Simulation summary

Q: What does MACE-MPA-0 (machine-learned potential) give for monoclinic Pd2IrFeLa2Sb4 [P2_1/m, No. 11] (2/2 superlattice)?
A: The volume is 22 Å³ per atom.

Q: What does PBEsol give for orthorhombic Cu2GeSe3?
A: The volume is 21 Å³ per atom.
In the lab, Cu2GeSe3 (Cc) shows a volume of 21.48 Å³/atom (293 K, diffraction).

Q: What does MACE-MPA-0 (machine-learned potential) give for tetragonal Ir2Ti2Lu [I4/mmm, No. 139]?
A: The volume is 19 Å³ per atom.

Q: What does SG4 give for zinc-blende HgSe [F-43m, No. 216]?
A: The volume is 29 Å³ per atom.
As measured, it has a volume of 28.15 Å³/atom (diffraction).